Computed values

HCO* dissociation to CH* + O* at the (321) surface of molybdenum / rev-vdW-DF2 / breaking C-O bond distance at the TS: 1.80 Å / imaginary frequency of the transition state (magnitude, rigid slab): 471 cm^-1 / net QTAIM charge on the adsorbate in the transition state: -1.43 e / ZPE(TS) − ZPE(reactant state): -0.04 eV
isolated system of one neutral boron atom and one neutral rubidium atom, lowest-lying state found, central collision (b = 0), energy in the centre-of-mass frame / scalar-relativistic Hartree-Fock (remark: not checked against measurements) / classical turning point at 1000 eV: 0.3696 Å / classical turning point at 3000 eV: 0.2211 Å
rupture of the silicon–silicon bond in a Si(OH)3-SiH3 cluster representing silicon by HF together with H3O⁺ in aqueous medium, 3 additional explicit water molecules, 1 M preassociated etchant, associative pathway / PBE0-D3(BJ)/SMD//B3LYP-D4 (remark: this method missed its lab check; the change with temperature is unreliable) / common logarithm of the transition-state theory (TST) rate per bond per second with 1 molar pre-associated etchant at 80 °C: -3.5
terminal O atom attached to only one Al near the a-Al2O3/monolayer WSe2 heterointerface, at a depth of 1.2 Å in amorphous Al2O3 from interface 2 / TASK (remark: one site in one model; one charge is only metastable; the defect moves or rebonds away from this site; not converged with the cell's size; the same calculation in HSE06 missed its lab check) / Et − EV (+1/-1, ML WSe2): -1.76 eV
Mo2CoB2 in Immm / r²SCAN / lattice constant a: 3.1543 Å / lattice parameter b: 4.5376 Å / cell length c: 7.0783 Å [experiment: a = 3.166, b = 4.568, c = 7.091 Å (powder XRD, on the paper's own axes)]
tungsten in Im-3m, No. 229, arsenic on the tungsten sublattice at the γus configuration for (110) slip by 1/2[1-11] / PBEsol on r2SCAN geometries (remark: not checked against measurements) / segregation energy at the site closest to the fault plane (negative = bound): -1.126 eV
low-density amorphous InGaZnO4 (5.24 g/cm³), O atom (bonded to 4 In; 3.52 Å from the defect) at an O vacancy holding two H (charge 0; as two H on metals; the missing O was bonded to 2 In and 2 Zn; nearest metals In at 1.9 Å, In at 2.2 Å, Zn at 2.3 Å, Zn at 2.3 Å and Ga at 3.4 Å) / LAK on r2SCAN geometries (remark: such values missed their lab check; a learned potential made the glass) / nuclear quadrupole coupling constant C_Q of ¹⁷O: -2.07 MHz
gaseous GeH3(CF3), name: (trifluoromethyl)germane / CCSD(T)//ωB97X-D3(BJ) (remark: not checked against measurements; the ion is at best metastable) / electron affinity (adiabatic): -0.41 eV / E(neutral) − E(anion) at the anion's equilibrium geometry: 1.50 eV
bare RuAl(110), C atom (bonded to 2 Ru and 2 Al of the surface) of reacted CF (split into C (on Al and Ru) and F (on Al and Ru)), coverage 1.00 per nm² / RPBE ΔSCF on r2SCAN+rVV10 geometries (remark: its lab check passed, but had no case like this; other products may be lower) / binding energy of the C 1s photoemission line (zero at the Fermi level, calibrated using one measured line): 283.34 eV
amorphous In-Ga-Zn oxide (In:Ga:Zn = 3:2:1), In atom (neighbours O at 2.16, 2.21, 2.23, 2.24 and 2.37 Å; H at 1.87 Å; nearest metal Ga at 3.12 Å; 1.87 Å from the defect) at interstitial H (charge -1; as H on metal; nearest metals In at 1.9 Å, In at 2.0 Å, Ga at 2.8 Å, Ga at 3.0 Å and In at 3.5 Å) / r²SCAN (remark: not checked against measurements; a learned potential made the glass; the structure isn't a minimum in HSE06; usually not the lowest form at this charge; without the cell's charged background, about 0.2 eV higher per unit of positive charge; with the core hole its sign may differ) / ΔEB(In 1s, initial state) with respect to the pristine-film In average: 0.23 eV / ΔEB(In 1s, initial state) with respect to the same site in the defect-free cell: 0.04 eV
polycrystalline face-centred cubic Ag wire with a 1-nm nonconductive liner, trench twice as deep as wide, 295 K, diffuse walls, grain length three times the conductor's width / r2SCAN + a Boltzmann-Landauer line model (remark: not checked against measurements; some of the line model's inputs missed their lab checks; the grain boundaries' resistance may not be converged; the grain boundaries' resistance may depend on the cell) / line resistance per unit length at 12 nm trench width: 356 Ω/μm
orthorhombic osmium diboride in Pmmn, No. 59, lattice constants a < c < b / r²SCAN / lattice constant a: 2.876 Å / lattice parameter b: 4.683 Å / cell length c: 4.074 Å [experiment: a = 2.873 Å (powder XRD, on the paper's own axes)]